rhombohedral LiMnCrCl6 (R3, no. 146)
functional: DFT-r2SCAN
energy relative to the most stable decomposition products: 27 meV per atom

RbAg2FeV2O8 (P-3)
functional: r²SCAN+U
ΔHf: -1.84 eV atom⁻¹

cubic Lu2SnS4 (Fd-3m, no. 227)
functional: DFT-r2SCAN
density: 5.40 g cm⁻³
energy relative to the most stable decomposition products: 76 meV per atom
atomisation energy per atom: 5.12 eV atom⁻¹

tetragonal Tl2PbGeTe4 (I-42m, no. 121)
functional: r²SCAN+rVV10
V/N: 33.1 Å³/atom

orthorhombic CmFe2AsN (Cmcm, no. 63)
functional: DFT-r2SCAN
density: 10.11 g cm⁻³
energy relative to the most stable decomposition products: -8 meV per atom
atomisation energy per atom: 4.87 eV atom⁻¹
electronic density of states at the Fermi level N(EF): 0.51 per eV per atom

Ra4BaS5 (P63/mmc)
functional: r²SCAN+rVV10
total magnetic moment per atom: 0.00 μB/atom

trigonal LiCrVF6 (P-31c, no. 163)
functional: r²SCAN+rVV10
density: 3.89 g cm⁻³
energy relative to the most stable decomposition products: -12 meV per atom
atomisation energy per atom: 4.90 eV atom⁻¹

tetragonal ordered Mg0.75Cd0.25Se (I-42m, no. 121)
functional: HSEsol
calculated minimum direct band gap: 2.98 eV
density: 3.95 g cm⁻³
energy relative to the most stable decomposition products: 23 meV per atom

orthorhombic NaCaCl3 (Cmcm, no. 63)
functional: DFT-PBEsol
ΔHf: -2.18 eV atom⁻¹

orthorhombic BaThSe3 (Pnma, no. 62), species: Se, start: crystal
functional: DFT-r2SCAN
remark: the crystal is unstable
ΔE for loss of solid elemental Se: 2.84 eV per Se atom

orthorhombic PbTiGeO5 (Fmmm, no. 69), start: r²SCAN
functional: GW (G0W0 from r²SCAN)
calculated bandgap energy: 4.77 eV

monoclinic Bi2TeO6 (P21/c, no. 14)
functional: a learned potential, harmonic, on a structure that the potential relaxed and DFT didn't
lowest zone-center optical phonon frequency (MLIP, imaginary shown as negative): 34 cm^-1
highest Γ-point phonon frequency without LO-TO splitting (machine-learning potential): 831 cm^-1
MLIP-predicted frequency of the softest cell-doubling mode (negative for an unstable mode): 20 cm^-1
largest imaginary phonon frequency from a machine-learning potential (given as negative, 0 if none): 0 cm^-1
maximum phonon frequency (machine-learning potential): 831 cm^-1
average vibrational frequency calculated with a machine-learned force field: 336 cm^-1

CaNp2O6 (C2/c)
functional: DFT-r2SCAN
density: 8.65 g cm⁻³
energy relative to the most stable decomposition products: 6 meV per atom
atomisation energy per atom: 6.49 eV atom⁻¹

rhombohedral Hf3Rh4 (R-3, no. 148)
functional: DFT-r2SCAN
total magnetic moment per atom: 0.00 μB/atom

rhombohedral MgZrN2 (R-3m, no. 166)
functional: DFT-r2SCAN
calculated bandgap energy: 1.45 eV

Li2ZnO2 (P-3m1)
functional: DFT-r2SCAN
incompressibility: 123 GPa

triclinic Rb4Pb2Zr3O7 (P-1, no. 2)
functional: DFT-r2SCAN
ΔHf: -2.47 eV atom⁻¹

BiSI (F-43m)
functional: DFT-HSE06
calculated minimum direct band gap: 2.79 eV
experiment: BiSI (Pnma): smallest direct gap = 1.63 eV (room-temperature photoluminescence peak)

orthorhombic BaCuScTe3 (Cmcm, no. 63)
functional: DFT-HSE06
calculated bandgap energy: 0.90 eV

rhombohedral RbGeF3 (R3c, no. 161)
functional: DFT-HSE06
calculated bandgap energy: 5.71 eV

orthorhombic Na3La2YGe3 (Amm2, no. 38)
functional: DFT-HSE06
calculated bandgap energy: 0.00 eV

TlHgOF3 (P4/nmm)
functional: DFT-PBE
total magnetic moment per atom: 0.00 μB/atom

K2Li3InTe4 (Ibam)
functional: HSEsol
calculated minimum direct band gap: 2.48 eV
calculated Eg^SOC: 2.21 eV
density: 4.00 g cm⁻³
energy relative to the most stable decomposition products: -8 meV per atom

triclinic CaPd4Ti2O13 (P-1, no. 2)
functional: DFT-r2SCAN
total magnetic moment per atom: 0.00 μB/atom